DFT results

When LiTl₂MgCl₅ (Cmc2₁) is calculated with r2SCAN+rVV10, the formation energy is -1.74 eV/atom. Experiment gives HfMn2 (P63/mmc) a formation enthalpy of -61 kJ/mol, or -0.21 eV per atom (give or take 0.021, by direct synthesis calorimetry). We ran r2SCAN on HfMn₂ (P6₃/mmc) and found that its formation energy is -0.19 eV/atom. We ran r2SCAN on VW2Mo3 (Cmmm) and found that its formation energy is -0.07 eV/atom. When TbPtSb (F4̄3m) is calculated with r2SCAN, the formation energy is -1.38 eV/atom.